Computed values

| Formula | Space group | Case | Theory | Remark | Result | measured |
|---|---|---|---|---|---|---|
| AlRu3W2 | P4/mmm, no. 123 | - | rev-vdW-DF2 | - | DOS within ~0.2 eV of EF 0.828 states/eV per atom | - |
| Zn4HfY | P4/mmm, no. 123 | - | HSE06 | - | DOS within ~0.2 eV of EF 0.450 states/eV per atom | - |
| Zr2C | P-3m1, no. 164 | - | r2SCAN | without LO-TO splitting | highest optical phonon frequency at Γ 541 cm^-1 | - |
| Al2In4As3Sb3 | P3m1, no. 156 | fixed In4Al2P3Sb3 cell | HSE06 | - | calculated lowest direct band-gap energy E_dir 0.348 eV | - |
| Ge4AsP3 | I4mm, no. 107 | at a pressure of 6 GPa | MACE-MPA-0 (machine-learned potential) | - | lowest zone-center optical phonon frequency (negative if imaginary) 80.98 cm^-1 | - |
| In2SSe2 | Cm, no. 8 | - | PBEsol | - | highest Γ-point phonon frequency of the simulation cell 332.1 cm^-1 | - |
| PbSrO2 | Pmc21, no. 26 | - | r²SCAN+rVV10 | - | average distance between Sr and its 4 nearest neighbours 2.582 angstrom | - |
| fluorite-type SrCl2 | Fm-3m, no. 225 | -0.8% uniaxial deformation along [110] | HSE06+D3 | - | atomic volume 28.2 A^3/atom | unstrained SrCl2 (Fm-3m): volume 28.23 Å³/atom (diffraction) |